DFT results

ordered Ge0.5Si0.5O2 (I4_1md, #109), +1.5% equibiaxial strain in (001) | DFT (PBEsol) | atomic volume 8.8 Å³/atom
Cs2MoF6 (P-3m1, #164) | TPSS | formation energy -2.71 eV per atom
Hf3Ti3GeSi2 (P-62m, #189) | PET-OMat-S (machine-learned potential) | formation energy -0.69 eV per atom
chalcopyrite CdGeP2 | HSEsol | theoretical band gap 1.60 eV [experiment: band gap = 1.72 eV]
CaCo2O3 (Cmmm, #65) | DFT (PBEsol) | min. optical phonon freq. at Γ (imag. as negative) 52.50 cm^-1
ZnTl3AsSe4 (P1, #1), +1% equibiaxial strain in (001) | DFT (PBEsol) | ΔE vs. the undeformed cell 0.839 meV/atom | average in-plane stress (tensile positive) 0.502 GPa
ordered In0.25Al0.75Se (P6_3mc, #186), cell parameters taken from InAl3Te4 | r2SCAN+D3(BJ) | average nearest-neighbour interatomic distance 2.599 Å | ⟨d⟩ from the Se site to its 3 NNs 2.599 Å
Mg2Pb3Se3S2 (Imm2, #44), ε = +1.5% along [100], all other strain components zero | HSE06 hybrid DFT | theoretical E_g^dir 1.453 eV | ΔE vs. the undeformed cell 1.604 meV/atom | uniaxial tensile stress (negative in compression) 1.462 GPa
Ta4VTi5 (P4/mmm, #123) | DFT (PBEsol) | atomic volume 16.4 Å³/atom
GaAlPSb (P3m1), +3.38% shear strain between [0001] and [11-20] | DFT (PBEsol) (remark: without LO-TO splitting) | highest-frequency Γ mode without LO–TO splitting 415 cm^-1
V2MoS4Se2 (P-6m2, #187) | DFT-LDA | magnetic moment 0.14 Bohr magnetons per atom
Au2CuIn (P4/mmm, #123) | r2SCAN meta-GGA | atomic volume 17.0 Å³/atom
Y2Ni4AlGe3 (P-4m2, #115), +3% strain applied along the [100] axis | HSE06 hybrid DFT | average DOS within approximately ±0.2 eV of the Fermi level 0.424 states/eV per atom | ΔE vs. the undeformed cell 6.181 meV/atom | uniaxial tensile stress (negative in compression) 4.426 GPa
C16H8O3 (P2_12_12_1, #19) | HSE06+D3(BJ) | theoretical band gap 3.77 eV
Pd3Se4 (C2/m, #12), -1% strain applied along the [100] axis | PET-MAD-S 1.6 (machine-learned potential) | ΔE vs. the undeformed cell 0.405 meV/atom | uniaxial tensile stress (negative in compression) -0.669 GPa
Ge4SeTe3 (Pm), at 2 GPa | HSE06 hybrid DFT | theoretical E_g^dir 0.549 eV